Simulation summary

r2SCAN run on B6P [R-3m], (10-11) surface, 9.5 Å film finished: average nearest-neighbor distance ⟨d_NN⟩ = 1.753 Å, film thickness (nucleus to nucleus) = 9.000 Å, separation of the closest pair of atoms = 1.684 Å
LDA run on ordered CaZnS1.5Se0.5 [P3m1], (11-20)-oriented surface, 6.3 Å film finished: electron affinity (EA) = 3.17 eV
PBEsol run on Zr4Al2CN [P-3m1], neutral C-on-N antisite defect, 32-atom cell finished: average outward breathing displacement of the defect's nearest neighbours = 0.012 Å, max. displacement of host atoms = 0.024 Å
PBE run on IrCo [R-3m], neutral vacant Ir site, under -1.5% of biaxial strain in the (0001) plane ({111} on the underlying cubic axes), 32-atom cell (remark: not the ground state) finished: average outward breathing displacement of the defect's nearest neighbours = -0.047 Å, max. displacement of host atoms = 0.059 Å
MACE-MPA-0 (machine-learned potential) run on PdPb2 [I4/mcm], Ni substituting for Pd, 1 in 8 finished: ΔE_sub = 0.97 eV
PBEsol run on YScTa2O8 [P2] finished: Ta–neighbour distance averaged over the 4 closest atoms = 1.940 Å
PBE+D3(BJ) run on Mg2AuCd [Fm-3m], (110)-oriented surface, 7.1 Å film (remark: doubtful: it includes the strain energy of another functional's geometry) finished: E_surf = 1.07 J m-2
r2SCAN run on HfSn2N4 [P21/m] finished: cell volume per atom = 16.4 Å^3/atom
PBE run on rutile GeO2 [P4_2/mnm], under -2% of biaxial strain in the (001) plane finished: length of lattice vector a = 4.396 Å, cell length c = 2.947 Å; vs experiment: unstrained GeO2 (rutile, P42/mnm): a = 4.403, c = 2.865 Å
r2SCAN run on ordered Cd0.5Zn0.5Cl2 [C2/m], two-dimensional (2D) nanosheet, 1 layer finished: electron affinity (EA) = 3.46 eV
PBEsol run on ordered Hf0.5Zr0.5Se2 [P-3m1], S substituting for Se (site 4 of 4), 1 in 24 (remark: doubtful: it includes the strain energy of another functional's geometry) finished: ΔE_sub = -0.49 eV
LDA run on MoAl5 [P6_322] (remark: doubtful: it includes the strain energy of another functional's geometry) finished: formation energy per atom = -0.24 eV/atom
Stillinger-Weber (force field) run on ordered CdSe0.5Te0.25S0.25 [Pm] finished: energy relative to the composition-weighted average of Cd2SeTe and Cd2SeS in their R3m forms = 10.36 meV atom⁻¹
LDA run on CuPt-ordered Ga0.5Al0.5As, (11-20)-oriented surface, 6.0 Å film (remark: doubtful: it includes the strain energy of another functional's geometry) finished: E_surf = 0.92 J m-2
PBEsol run on rock-salt ZnO [Fm-3m], (001) surface, 10.7 Å film finished: ionization potential = 5.16 eV; vs experiment: ZnO (P63mc): ionisation energy 7.3 eV (n-type, depends on adsorbed gases)
r²SCAN+rVV10 run on ordered W0.5Mo0.5SeTe [P3m1] finished: length of lattice vector a = 3.415 Å, cell length c = 27.37 Å
PBE+D3(BJ) run on MoTe2 [P21/m] finished: length of lattice vector a = 6.331 Å, unit cell dimension b = 3.464 Å, cell length c = 13.18 Å, mass per unit volume = 8.088 g/cm^3, average nearest-neighbor distance ⟨d_NN⟩ = 2.722 Å, lattice angle β of the conventional cell = 93.81 degrees; vs experiment: a = 6.328, b = 3.475, c = 13.861 Å (1T' monoclinic, single crystal, synchrotron XRD, on the paper's own axes), density 7.67 g/cm³ (β, monoclinic)
r²SCAN+D3(BJ) run on HfCd [P4/nmm], (110) surface, 8.6 Å film finished: density of states within about 0.2 eV of the Fermi energy = 0.743 states/eV per atom
r2SCAN run on MgCuAl2 [Cmcm], (001) surface, 14.1 Å film finished: density of states within about 0.2 eV of the Fermi energy = 0.346 states/eV per atom
r2SCAN run on NiO8ICl [R3], two-dimensional (2D) nanosheet, 2 layers finished: highest spin magnetic moment among all atomic sites = 1.662 μB
r²SCAN+D3(BJ) run on HfTaNbC3 [Imm2], (010) surface, 11.2 Å film finished: density of states within about 0.2 eV of the Fermi energy = 0.379 states/eV per atom
BLYP run on FeNiB2 [Pmn2_1] (remark: doubtful: it includes the strain energy of another functional's geometry) finished: formation energy per atom = -0.12 eV/atom
r²SCAN+D3(BJ) run on NbSn2S6 [P-3m1], P substituting for S (site 3 of 3), 1 in 24 finished: density of states within about 0.4 eV of the Fermi energy = 0.213 states/eV per atom
PBE+D3 run on B2 LiAg, (110)-oriented surface, 13.2 Å film finished: electron work function = 3.47 eV
RPBE run on GeFe2O4 [Fd-3m] finished: density of states within about 0.4 eV of the Fermi energy = 0.453 states/eV per atom, spin polarization near the Fermi level = -99.12 %, highest spin magnetic moment among all atomic sites = 3.522 μB; vs experiment: ordered moment 3 μB (for Fe, give or take 0.1, in a non-coplanar order with six propagation vectors, by neutron diffraction, on a single crystal)
PBE run on ordered Ga0.25Al0.75N [R-3m], neutral interstitial O atom, 32-atom cell finished: max. displacement of host atoms = 0.699 Å
PBE run on NiAl7 [P-6m2], (11-20)-oriented surface, 5.7 Å film (remark: doubtful: it includes the strain energy of another functional's geometry) finished: E_surf = 1.08 J m-2
PBEsol run on WRuSi [P31m], As substituting for Si (3-fold site), 1 in 9 (remark: doubtful: the average over energy may be far from the value at the Fermi level itself, and can even change the other way) finished: density of states within about 0.4 eV of the Fermi energy = 0.840 states/eV per atom
PET-OMAD-S (machine-learned potential) run on rock-salt HfC [Fm-3m], Si substituting for C, 1 in 27 finished: ΔE_sub = 2.79 eV
LDA (VWN) run on Ti2SnS3Se3, sheet (remark: doubtful: it includes the strain energy of another functional's geometry) finished: mixing energy relative to isostructural TiSSe and SnSSe sheets = 71.14 meV atom⁻¹
HSE06 run on CdHg2Zn2Te5 [Imm2] (remark: doubtful: it includes the strain energy of another functional's geometry) finished: energy relative to the composition-weighted average of Cd3Zn2Te5 and Hg3Zn2Te5 in their Imm2 forms = 0.722 meV atom⁻¹
PBEsol run on Hg2Zn3S4Se [R3m], (11-20) surface, 4.0 Å film finished: electron affinity (EA) = 3.81 eV